* Ni2ZnGa [Pmm2], [001] axis strained uniaxially by -0.75%: DFT-PBE volume 12 Å³ per atom
* GePbC2 [P-6m2]: DFT (LDA) energy of formation 1.8 eV per atom
* NiAl7 [P-6m2], ε_biax = +0.75% in the (0001) plane: BLYP density of states within about 0.2 eV of the Fermi level 0.416 states/eV per atom, energy relative to the unstrained cell 0.435 meV/atom, mean in-plane stress, positive in tension 0.691 GPa
* HfSiZr2O8 [I-42m]: MACE-MPA-0 (machine-learned potential) energy of formation -3.4 eV per atom
* ordered Hf0.5Ti0.5Cl4 [P2]: PBE+D3(BJ) volume 26 Å³ per atom
* Zr3NbC4 [R-3m], ε_biax = -1% in the (0001) plane: DFT (LDA) density of states within about 0.2 eV of the Fermi level 0.273 states/eV per atom
* ordered Hf0.25Ti0.75O2 [Immm], [010] axis strained uniaxially by +2%: DFT-PBEsol computed smallest direct gap 1.989 eV
* ScPb2NbO6 [Pmm2]: MACE-MPA-0+D3(BJ) (machine-learned potential) (remark: without LO-TO splitting) top optical phonon 709 cm⁻¹
* PtSn4 [Ccce], ε_biax = -2% in the (001) plane: DFT-PBEsol lattice constant a 6.297 Å, lattice constant b 11.14 Å, lattice constant c 6.504 Å, density 9.757 g/cm³, mean distance to the nearest neighbour 2.777 Å, shortest distance from Sn to its first shell of neighbours 2.777 Å [experimental value: PtSn4 (orthorhombic PtSn4 type, Ccce): a = 6.421, b = 11.359, c = 6.377 Å (single crystal, 300 K, Ccca setting, single-crystal X-ray diffraction, on the paper's own axes)]
* ordered Hg0.5Zn0.5Se [P63mc]: PET-OMat-S (machine-learned potential) (remark: without LO-TO splitting) top optical phonon 213 cm⁻¹
* tetragonal BaTiO3 [P4mm], at 4 GPa: rigid-ion Morse (force field) (remark: doubtful; without LO-TO splitting) top optical phonon 664 cm⁻¹ [experimental value: BaTiO3 (P4mm) at ambient pressure: highest zone-centre phonon = 515 cm⁻¹ (single crystal, Raman)]
* MoSSe [P-6m2], [1-100] axis strained uniaxially by -0.8%: PBE+D3(BJ) lowest optical phonon at the zone centre (negative if imaginary) 33.75 cm⁻¹
* In4B4As3Sb5 [Pmm2]: PBE+D3 density of states within about 0.4 eV of the Fermi level 0.196 states/eV per atom
* In2AlN3 [Immm]: optB88-vdW volume 12 Å³ per atom
* Mg4As2S [P3m1], ordering with P3m1 symmetry, 25% of pairs unlike: PW91 energy of formation -0.6 eV per atom
* Zn2SbBr [P3m1]: DFT-PBE computed band gap 0.0 eV
* VWO5 [Amm2]: MACE-MPA-0 (machine-learned potential) (remark: without LO-TO splitting) top optical phonon 805 cm⁻¹
* ordered Hf0.5Zr0.25Ti0.25O2 [Amm2]: DFT-PBEsol lattice constant a 3.530 Å, lattice constant b 7.046 Å, lattice constant c 10.29 Å, density 8.097 g/cm³, mean distance to the nearest neighbour 2.009 Å
* simple cubic Sb: RPBE+D3 mean Fermi velocity 15.96 10⁵ m/s, shear modulus (Hill average) 25.96 GPa, Young's modulus (Hill average) 68.22 GPa, elastic constant C11 153.1 GPa, elastic constant C12 14.97 GPa, elastic constant C44 11.58 GPa [experimental value: Sb (R-3m): Young's modulus = 78 GPa (293 K); Sb (trigonal, R-3m): shear modulus = 20 GPa]
* CSi3 [P-4m2]: DFT-PBEsol density of states within about 0.2 eV of the Fermi level 0.147 states/eV per atom
* Sc3C2Cl [P-3m1]: WC computed band gap 0.4 eV
* Al5N4As [I-4]: DFT-r2SCAN lowest optical phonon at the zone centre (negative if imaginary) 208.6 cm⁻¹, mean electronic relative permittivity 5.555, long-wavelength refractive index (mean over directions) 2.357
* ordered NaTa0.5Nb0.5O3 [R3], ε_biax = -0.75% in the (0001) plane: PET-OMat-S (machine-learned potential) energy relative to the unstrained cell 1.277 meV/atom, mean in-plane stress, positive in tension -2.056 GPa
* Cd3SSe2 [P-3m1]: AM05 (remark: doubtful) density of states within about 0.2 eV of the Fermi level 0.280 states/eV per atom
* sanmartinite (ZnWO4), ε_biax = +1% in the (100) plane: DFT-PBE longest distance from W to its first shell of neighbours 2.159 Å, strain normal to the (100) plane -0.906 %
* Sc5GaN6 [C2/m]: PET-MAD-S 1.6 (machine-learned potential) shear modulus (Hill average) 150.6 GPa, Young's modulus (Hill average) 362.9 GPa, Poisson's ratio (Hill average) 0.204, longitudinal speed of sound in a polycrystal 9.229 km/s, transverse speed of sound in a polycrystal 5.625 km/s, elastic Debye temperature 831.6 K
* ferroelectric orthorhombic HfO2, [100] axis strained uniaxially by +2%: DFT-PBE volume 11 Å³ per atom [experimental value: unstrained HfO2 (P21/c): volume = 11.53 Å³/atom (diffraction)]
* PtNi4Zn5 [C2/m], [100] axis strained uniaxially by +3%: revTPSS (remark: doubtful: it includes the strain energy of another functional's geometry) energy relative to the unstrained cell 5.075 meV/atom
* PbFCl-type LaOI: DFT-PBE (remark: doubtful) hole mass (harmonic mean over directions) 0.769 m_e
* Ga7PAs6 [R3]: DFT (LDA) computed band gap 0.5 eV
* Zr2NbVSi4 [Pmmm]: PET-OMAD-S (machine-learned potential) lowest optical phonon at the zone centre (negative if imaginary) -114.5 cm⁻¹
* Cs2HgS2 [Pbam]: DFT-PBEsol hole mass (harmonic mean over directions) 2.917 m_e